Task: estimate the r²SCAN+D4 result for ZrI3 (P-62c).
Answer: mean atomic volume 38 Å3/atom
In the lab, ZrI3 (P63/mcm) shows a volume of 37.78 Å³/atom (diffraction).

Q: What does DFT (PBEsol) give for Li2MgSiO4 (Pc)?
A: The mean atomic volume is 10 Å3/atom.
Experimentally, Li2MgSiO4 (P21/c) has a volume of 10.51 Å³/atom (diffraction).

Q: What does r²SCAN+rVV10 give for CaRbCs2Cl5 (Pmc21)?
A: The mean atomic volume is 36 Å3/atom.

Q: What does r²SCAN+rVV10 give for P (I4/mmm)?
A: The mean atomic volume is 16 Å3/atom.
As measured, P (Cmce) has a volume of 19.03 Å³/atom (293 K, diffraction).

Task: estimate the r2SCAN meta-GGA result for AlLuLa2O6 (C2/m).
Answer: mean atomic volume 13 Å3/atom

Task: estimate the r²SCAN+rVV10 result for Cu2SeS3 (R-3).
Answer: mean atomic volume 17 Å3/atom

Task: estimate the r²SCAN+U result for monoclinic FeLiBO3.
Answer: mean atomic volume 10 Å3/atom
In the lab, FeLiBO3 (P21/c) shows a volume of 9.70 Å³/atom (293 K, diffraction).

Q: What does r²SCAN+rVV10 give for Cs5I4Br (R-3m)?
A: The mean atomic volume is 45 Å3/atom.

Q: What does r2SCAN meta-GGA give for GdYF6 (Pmc21)?
A: The mean atomic volume is 12 Å3/atom.

Q: What does r²SCAN+U give for V2MnMgO6 (P1)?
A: The mean atomic volume is 10 Å3/atom.

Task: estimate the r2SCAN meta-GGA result for MgLa2As2 (P4/mbm).
Answer: mean atomic volume 26 Å3/atom

Q: What does rev-vdW-DF2 give for AgTe3 (Im-3m)?
A: The mean atomic volume is 28 Å3/atom.
In the lab, AgTe3 (R3m) shows a volume of 28.44 Å³/atom (diffraction).

Task: estimate the DFT (PBE) result for InAu2Dy (Fm-3m).
Answer: mean atomic volume 21 Å3/atom
When it is measured, the volume is 20.40 Å³/atom (diffraction).

Q: What does HSE06 hybrid DFT give for TaAlO4 (C2/m)?
A: The mean atomic volume is 12 Å3/atom.
As measured, it has a volume of 11.73 Å³/atom (diffraction).

Task: estimate the r2SCAN meta-GGA result for NbLiN2 (P21/m).
Answer: mean atomic volume 11 Å3/atom

Q: What does r²SCAN+rVV10 give for LaI9 (R-3c)?
A: The mean atomic volume is 48 Å3/atom.

Q: What does r2SCAN meta-GGA give for CuPt4Co3 (P4/mmm)?
A: The mean atomic volume is 13 Å3/atom.

Task: estimate the r2SCAN meta-GGA result for BiPbAs2 (R3m).
Answer: mean atomic volume 27 Å3/atom

Task: estimate the r²SCAN+rVV10 result for Y2Li3As2P (R3m).
Answer: mean atomic volume 19 Å3/atom

Task: estimate the r2SCAN meta-GGA result for GaLiSi2O6 (Cc).
Answer: mean atomic volume 18 Å3/atom
Measurements on GaLiSi2O6 (P21/c) find a volume of 10.07 Å³/atom (265 K, diffraction).

Task: estimate the r²SCAN+U result for Mn2Li3Sb3O12 (P1).
Answer: mean atomic volume 11 Å3/atom

Q: What does r²SCAN+U+rVV10 give for AlMoO6H6 (R3)?
A: The mean atomic volume is 8 Å3/atom.

Q: What does r²SCAN+U give for V3O4 (Cmmm)?
A: The mean atomic volume is 11 Å3/atom.

Q: What does rev-vdW-DF2 give for TiCaN2 (P4/nmm)?
A: The mean atomic volume is 13 Å3/atom.
Measurements on TiCaN2 (Pmmn) find a volume of 13.41 Å³/atom (293 K, diffraction).